Calculated properties

According to r2SCAN+U, TiMnCa2O6 (P2_1/c, monoclinic) has a bandgap pressure coefficient αP of 31.3 meV/GPa, a theoretical derivative of the band gap with respect to ln V of -6.08 eV, a theoretical change in the smallest direct energy gap per unit volumetric strain of -6.12 eV, a logarithmic volume derivative of the magnetic moment of 0.45 and a bulk modulus of 195 GPa.

According to r2SCAN+rVV10, C15H19NO (P-1, triclinic) has a bandgap pressure coefficient αP of -185 meV/GPa, a theoretical derivative of the band gap with respect to ln V of 2.02 eV, a theoretical change in the smallest direct energy gap per unit volumetric strain of 1.29 eV and a bulk modulus of 10.9 GPa.

At the r2SCAN level, MgAs4 (P4_12_12, tetragonal) shows a bandgap pressure coefficient αP of -21.0 meV/GPa, a theoretical derivative of the band gap with respect to ln V of 1.03 eV, a theoretical change in the smallest direct energy gap per unit volumetric strain of 0.97 eV and a bulk modulus of 49.3 GPa.

At the r2SCAN+rVV10 level, TeS2O8 (C2/m, monoclinic) shows a bandgap pressure coefficient αP of -56.9 meV/GPa, a theoretical derivative of the band gap with respect to ln V of 0.95 eV, a theoretical change in the smallest direct energy gap per unit volumetric strain of 0.20 eV and a bulk modulus of 16.8 GPa.

According to r2SCAN+U, FeCaF4 (I4/mcm, tetragonal) has a bandgap pressure coefficient αP of 19.6 meV/GPa, a theoretical derivative of the band gap with respect to ln V of -1.51 eV, a theoretical change in the smallest direct energy gap per unit volumetric strain of -1.62 eV, a logarithmic volume derivative of the magnetic moment of 0.06 and a bulk modulus of 76.9 GPa.

According to r2SCAN, AlGaIr2Mn2Ti2 (C222, orthorhombic) has a bandgap pressure coefficient αP of -3.5 meV/GPa, a theoretical derivative of the band gap with respect to ln V of 0.59 eV, a theoretical change in the smallest direct energy gap per unit volumetric strain of 1.09 eV, a logarithmic volume derivative of the magnetic moment of 0.81 and a bulk modulus of 168 GPa.

According to r2SCAN+rVV10, GaInS3 (Cmc2_1, orthorhombic) has a bandgap pressure coefficient αP of -7.7 meV/GPa, a theoretical derivative of the band gap with respect to ln V of 0.26 eV, a theoretical change in the smallest direct energy gap per unit volumetric strain of 0.83 eV and a bulk modulus of 33.9 GPa.

At the r2SCAN+rVV10 level, PbRb4Br6 (R-3c, rhombohedral) shows a bandgap pressure coefficient αP of -66.9 meV/GPa, a theoretical derivative of the band gap with respect to ln V of 1.03 eV, a theoretical change in the smallest direct energy gap per unit volumetric strain of 0.68 eV and a bulk modulus of 15.4 GPa.

At the r2SCAN level, ZnBeS2 (Pmn21) shows a bandgap pressure coefficient αP of -34.0 meV/GPa, a theoretical derivative of the band gap with respect to ln V of 2.93 eV, a theoretical change in the smallest direct energy gap per unit volumetric strain of 2.75 eV and a bulk modulus of 86.3 GPa.

According to r2SCAN, ZnCaPF (P4/nmm, tetragonal) has a bandgap pressure coefficient αP of 3.3 meV/GPa, a theoretical derivative of the band gap with respect to ln V of -0.24 eV, a theoretical change in the smallest direct energy gap per unit volumetric strain of -0.24 eV and a bulk modulus of 70.7 GPa.

Experimentally, GaTe (C2/m) has a bulk modulus of 30 GPa (lattice constants under pressure). At the r2SCAN+rVV10 level, epsilon-GaTe (P-6m2) shows a bandgap pressure coefficient αP of -207 meV/GPa, a theoretical derivative of the band gap with respect to ln V of 4.64 eV, a theoretical change in the smallest direct energy gap per unit volumetric strain of 1.32 eV and a bulk modulus of 22.4 GPa.

According to r2SCAN, Ba7Ag(BO3)6 (P-1) has a bandgap pressure coefficient αP of 54.6 meV/GPa, a theoretical derivative of the band gap with respect to ln V of -3.23 eV, a theoretical change in the smallest direct energy gap per unit volumetric strain of -3.20 eV and a bulk modulus of 59.1 GPa.

According to r2SCAN+rVV10, cubic antiperovskite potassium auride oxide has a bandgap pressure coefficient αP of -46.4 meV/GPa, a theoretical derivative of the band gap with respect to ln V of 1.09 eV, a theoretical change in the smallest direct energy gap per unit volumetric strain of 0.88 eV and a bulk modulus of 23.5 GPa.

According to r2SCAN, tetracalcium trialuminate (I-43m, cubic) has a bandgap pressure coefficient αP of 55.9 meV/GPa, a theoretical derivative of the band gap with respect to ln V of -5.65 eV, a theoretical change in the smallest direct energy gap per unit volumetric strain of -6.04 eV and a bulk modulus of 101 GPa.

According to r2SCAN, beta-pentalithium aluminate has a bandgap pressure coefficient αP of 72.0 meV/GPa, a theoretical derivative of the band gap with respect to ln V of -6.29 eV, a theoretical change in the smallest direct energy gap per unit volumetric strain of -6.18 eV and a bulk modulus of 87.5 GPa.

According to r2SCAN+U, CoSb2O6 (P42/mnm) has a bandgap pressure coefficient αP of 25.0 meV/GPa, a theoretical derivative of the band gap with respect to ln V of -4.90 eV, a theoretical change in the smallest direct energy gap per unit volumetric strain of -4.90 eV, a logarithmic volume derivative of the magnetic moment of 0.00 and a bulk modulus of 196 GPa.